AlInSbBi (space group Pmm2), -1.6% biaxial strain in the (010) plane by r2SCAN meta-GGA → atomic volume 33.0 Å^3/atom
CsAgSn2O3 (space group C2) by GGA-PBEsol → hole effective mass (harmonic mean over directions) 0.832 m₀, G_VRH 9.49 GPa, E_VRH 24.31 GPa, ν_VRH 0.280, isotropic aggregate VP 2.367 km/s
indium monosulfide (InS) (space group R3m), on the lattice of InSe by HSE06+D3(BJ) → calculated minimum direct band gap 1.295 eV [experiment: unstrained InS (Pnnm): smallest direct gap = 2.45 eV (single crystal, 290 K, electroreflectance)]
Mo2RhNi (space group Pmmm) by TM → atomic volume 13.7 Å^3/atom
NbPtGe (space group P2_1/m) by GGA-PBEsol → density ρ 12.59 g cm⁻³, mean nearest-neighbour (NN) spacing 2.561 Å, lattice constant a 4.188 Å, lattice parameter b 3.508 Å, unit-cell edge length c 6.594 Å, β angle of the conventional unit cell 100.9 °
RbCd2BO3Br2 (space group R32), on the lattice of RbZn2BO3Br2 by PBEsol0 → calculated minimum direct band gap 5.412 eV
barium zincate (BaZnO2) (space group Cmcm), +1% biaxial strain in the (010) plane by r2SCAN meta-GGA → lattice constant a 3.514 Å, lattice parameter b 11.91 Å, unit-cell edge length c 6.013 Å, density ρ 6.196 g cm⁻³, mean nearest-neighbour (NN) spacing 2.182 Å, shortest bond length from O to its first coordination sphere 1.974 Å
LaHfNi2Ge2 (space group P-3m1) by HSE06 hybrid DFT → average DOS within approximately ±0.2 eV of the Fermi level 0.362 states/eV per atom
Sr2AuCu (space group Amm2) by r2SCAN meta-GGA → total EPC strength λ 0.243, electron mean free path (EMFP) at room temperature 11.71 nm
Nb5VN3 (space group Cm) by DFT-LDA (remark: doubtful: it includes the strain energy of another functional's geometry) → enthalpy of mixing ΔH_mix from the P-31m end members Nb2N and V2N 34.98 meV/atom
SrInP (space group P3m1), on the lattice of SrInAs by DFT-LDA → calculated minimum direct band gap 0.819 eV
Ta2NiAu (space group P4mm) by SevenNet-0 (machine-learned potential) (remark: doubtful: it relaxed to a cell whose proportions differ from the given one's by over 8%) → minimum optical phonon frequency ω_min at the Γ point (imaginary modes negative) 70.83 cm-1